Calculated properties

| formula | symmetry | system | functional | remark | result | measured |
|---|---|---|---|---|---|---|
| AgCdAlS3 | Cm | - | r2SCAN | - | effective mass of electrons 0.21 mₑ | - |
| tetragonal PbGe3 | I-42d | - | r2SCAN+rVV10+SOC | - | atomic volume 27 Å³/atom | - |
| monoclinic AuCsTeSe2 | C2/c | - | r2SCAN | - | low-frequency dielectric constant 9 | - |
| hexagonal Zn3Ni2PtZr3 | P-62m | - | PET-OMat-S (machine-learned potential) | - | isotropic shear modulus μ (Hill approximation) 48.78 GPa; Young's modulus E in the Hill approximation 130.5 GPa; elastic constant C11 198.6 GPa; elastic constant C12 100.1 GPa; elastic constant C13 113.6 GPa; elastic constant C33 158.0 GPa | - |
| Mg3Nd | Fm-3m | - | PBEsol | - | D(E) averaged from about 0.4 eV below to about 0.4 eV above EF 1.991 states/eV per atom; spin polarization near the Fermi level 71.64 %; max. atomic spin moment ms 3.404 Bohr magnetons | ordered moment 1.3 μB (DO3, for Nd, 2 K, neutron diffraction) |
| monoclinic V2MgBr6 | C2/m | - | r2SCAN+D3(BJ) | not the ground state | net magnetic moment μ 0.7 μB per atom | - |
| tetragonal SnAuNi | I4/mmm | - | AM05 | - | D(E) averaged from about 0.2 eV below to about 0.2 eV above EF 0.653 states/eV per atom | - |
| Sc2In3Ga3N8 | P3m1 | - | TASK | - | harmonic mean of the directional hole effective masses 0.551 mₑ | - |
| hexagonal Al6TiLu | P-6m2 | - | PET-OMat-S (machine-learned potential) | - | elastic constant C44 63.65 GPa; Poisson's ratio from the Hill-averaged bulk and shear moduli 0.224; aggregate compressional wave velocity VP 5.839 km s⁻¹; vt (polycrystal) 3.481 km s⁻¹; θD from the mean sound velocity 444.2 K | - |
| alpha-Sn | - | - | PBEsol | without LO-TO splitting | highest optical phonon frequency at Γ 183 cm^-1 | Sn (diamond cubic (alpha-Sn), Fd-3m): highest zone-centre phonon 198 cm⁻¹ (film, 300 K, Raman spectroscopy) |
| trigonal In2CF2 | P-3m1 | - | HSE06 | - | heat of formation -0.8 eV/atom | - |
| triclinic Al5Ag | P1 | - | PBEsol | without LO-TO splitting | highest optical phonon frequency at Γ 307 cm^-1 | - |
| rhombohedral ZrCaN2 | R-3m | P = 4 GPa | M06-SX | - | theoretical min. direct gap 2.396 eV | - |
| K2NiF4-type Ca2SiO4 | I4/mmm | +2% biaxial strain in the (100) plane | PBE0 | without LO-TO splitting | highest optical phonon frequency at Γ 782 cm^-1 | - |
| tetragonal AlB2N3 | I-4m2 | P = 3 GPa | PBEsol | - | atomic volume 7 Å³/atom | - |
| monoclinic Sb2SSe2 | C2/m | - | LDA | doubtful | harmonic mean of the directional hole effective masses 0.291 mₑ | - |
| tetragonal MoB | - | +1.6% biaxial strain in (100), no Poisson relaxation | PBEsol | - | D(E) averaged from about 0.2 eV below to about 0.2 eV above EF 0.350 states/eV per atom; E_strained − E_unstrained 12.19 meV/atom; mean biaxial stress (tension positive) 11.55 GPa | - |
| monoclinic Y4Ge2BrCl3 | Cm | - | r2SCAN+D3(BJ) | - | density 4.229 g cm⁻³; average nearest-neighbor distance 2.830 angstrom; cell length a 20.02 angstrom; unit-cell edge length b 4.081 angstrom; unit cell dimension c 7.061 angstrom; lattice parameter β (conventional cell) 110.7 degrees | - |
| monoclinic HfSe2 | P21/c | - | PBEsol | - | softest optical mode frequency at q = 0 (negative if unstable) 53.52 cm^-1 | - |
| Au3AgNi2 | P4/mmm | - | MACE-MPA-0 (machine-learned potential) | - | heat of formation 0.1 eV/atom | - |
| CuHg2ScSe4 | I-4 | - | GW (G0W0 from r2SCAN) | - | theoretical bandgap 1.0 eV | - |
| orthorhombic Ag2RbCl3 | Immm | - | PBEsol | - | effective mass of electrons 0.34 mₑ | - |
| hexagonal RhTi2C | P63/mmc | cell parameters taken from V2RhC | HSE06 | - | theoretical bandgap 0.0 eV | - |
| Ni3Sn | I4/mmm | -3% biaxial strain in the (110) plane | r2SCAN+rVV10 | - | D(E) averaged from about 0.2 eV below to about 0.2 eV above EF 0.617 states/eV per atom; average band velocity magnitude at EF 4.293 10⁵ m/s; E_strained − E_unstrained 20.00 meV/atom; mean biaxial stress (tension positive) -7.929 GPa | - |
| Ge2Sn3 | R3m | - | LDA | - | elastic constant C44 30.08 GPa; Poisson's ratio from the Hill-averaged bulk and shear moduli 0.250; HV (empirical estimate) 4.769 GPa; aggregate compressional wave velocity VP 4.021 km s⁻¹; vt (polycrystal) 2.322 km s⁻¹; θD from the mean sound velocity 251.5 K | - |
| rhombohedral IrNaS2 | R3m | - | PBEsol | without LO-TO splitting | highest optical phonon frequency at Γ 344 cm^-1 | - |
| rhombohedral Ga2Li2S3Se | R3m | - | r2SCAN+D3(BJ) | - | heat of formation -0.6 eV/atom | - |
| rhombohedral Zr3N2 | R-3m | uniaxial strain ∥ [1-100]: +1.2% | PBEsol | without LO-TO splitting | highest optical phonon frequency at Γ 488 cm^-1 | - |
| CdZn3Se3Te | P3m1 | -0.75% uniaxial strain along [11-20] | Stillinger-Weber (force field) | without LO-TO splitting | highest optical phonon frequency at Γ 324 cm^-1 | - |
| orthorhombic Pd2GeSb | Pmc21 | - | PET-OMAD-S (machine-learned potential) | - | bulk modulus B 118 GPa | - |
| tetragonal AgLa2 | I4/mmm | - | r2SCAN+D4 | doubtful | D(E) averaged from about 0.2 eV below to about 0.2 eV above EF 1.211 states/eV per atom | - |
| trigonal TiGe3C4 | P3m1 | - | GFN1-xTB (tight binding) | without LO-TO splitting | highest optical phonon frequency at Γ 744 cm^-1 | - |